HfOSe (space group P4/nmm), (110) plane strained biaxially by -0.75%
functional: GLLB-SC
calculated energy band gap: 1.62 eV

TaW2Pb (space group Ama2)
functional: DFT-r2SCAN
calculated energy band gap: 0.00 eV

Al4Si3GeO14 (space group R-3m), on the lattice of Sc4Si3GeO14
functional: DFT-PBEsol
calculated energy band gap: 2.30 eV

Cs2MnF5 (space group P4/mmm), (001) plane strained biaxially by +1.5%
functional: DFT-HSE06
remark: not the ground state
calculated energy band gap: 3.13 eV

TiNbRu2Co2 (space group Imm2), (010) plane strained biaxially by +1.5%
functional: HSE12s
calculated energy band gap: 0.00 eV

K6AsBi (space group P-6m2), (10-10) plane strained biaxially by +0.5%
functional: DFT-HSE06
calculated energy band gap: 0.49 eV

Pd2Ni (space group I4/mmm), AFM, alternating (101) planes
functional: DFT-PBEsol
calculated energy band gap: 0.00 eV

Co3IrN (space group Pm-3m)
functional: HSE12
calculated energy band gap: 0.00 eV

FrAg3S2 (space group P-3m1)
functional: DFT-r2SCAN
calculated energy band gap: 2.38 eV

Ga2Sc3N5 (space group C2/m)
functional: DFT-PBEsol
calculated energy band gap: 1.08 eV

ZrTaW2C4 (space group C2/m)
functional: M11-L
calculated energy band gap: 0.00 eV

CdClI (space group P2/m)
functional: HSE06+D3
calculated energy band gap: 3.37 eV

V6MnCo (space group Cmmm), -0.75% biaxial strain in the (010) plane
functional: DFT-PBEsol
calculated energy band gap: 0.00 eV

In3VO4 (space group Imm2)
functional: DFT-HSE06
calculated energy band gap: 1.45 eV

ferroelectric LiTaO3 (space group R3c)
functional: HSE06@PBE
calculated energy band gap: 5.65 eV
observed: band gap = 4.8 eV (powder, UV-vis diffuse reflectance)

hcp Co (space group P6_3/mmc), uniaxially strained by -2.4% along [1-100], zero transverse strain
functional: DFT-HSE06
calculated energy band gap: 0.00 eV
observed: unstrained Co (P63/mmc): band gap = 0 eV (a metal, no gap)

MnFe3PtPd (space group Pmm2)
functional: DFT-r2SCAN
calculated energy band gap: 0.00 eV

Be2Hg6S5Se3 (space group P3m1)
functional: DFT-HSE06
calculated energy band gap: 0.37 eV

CsCl-type RhAl, (110) plane strained biaxially by -1%
functional: DFT-PBEsol
calculated energy band gap: 0.00 eV

CaLi4P2 (space group R-3m)
functional: DFT-PBEsol
calculated energy band gap: 0.97 eV

Bi2RuTiO6 (space group R-3m)
functional: DFT-r2SCAN
remark: doubtful: the gap is so narrow that the bands may be crossed or inverted
calculated energy band gap: 0.02 eV

CTe2 (space group P4_2/mnm)
functional: evGW0@r2SCAN
calculated energy band gap: 2.16 eV

Cu3AsSe4 (space group Pc)
functional: DFT-HSE06
calculated energy band gap: 0.00 eV
observed: Cu3AsSe4 (I-42m): band gap = 0.88 eV (298 K)

C6Al2Cl10N2S4 (space group P-1), under 1 GPa pressure
functional: DD-r2SCANH
calculated energy band gap: 2.38 eV

BaTi2O5 (space group Pnma), (100) plane strained biaxially by +0.75%
functional: GW (G₀W₀@r2SCAN)
calculated energy band gap: 4.80 eV
observed: BaTi2O5 (C2): optical gap = 3.4 eV (roughly, at an unstated temperature, from the optical absorption edge, on a single crystal)

SiTe (space group Cmc2_1), initial space group Cmc21
functional: BEEF-vdW
calculated energy band gap: 0.35 eV
observed: SiTe (amorphous): optical gap = 1.24 eV (mobility edge to mobility edge transition, pump-probe reflectivity)

Nb2TiSe6 (space group C2/m)
functional: rev-vdW-DF2
calculated energy band gap: 0.00 eV

LaYSbAs (space group R3m)
functional: HISS
calculated energy band gap: 0.00 eV

CuAlC4N4 (space group P-43m)
functional: DFT-HSE06
calculated energy band gap: 4.44 eV

Sn5CdSe6 (space group C2/m)
functional: vdW-DF-cx
calculated energy band gap: 0.20 eV

Ru3CoAl4 (space group I4/mmm), +1.5% biaxial strain in the (110) plane
functional: vdW-DF3-opt1
calculated energy band gap: 0.00 eV

C14H6Br2O2 (space group P-1)
functional: r2SCANh
calculated energy band gap: 2.01 eV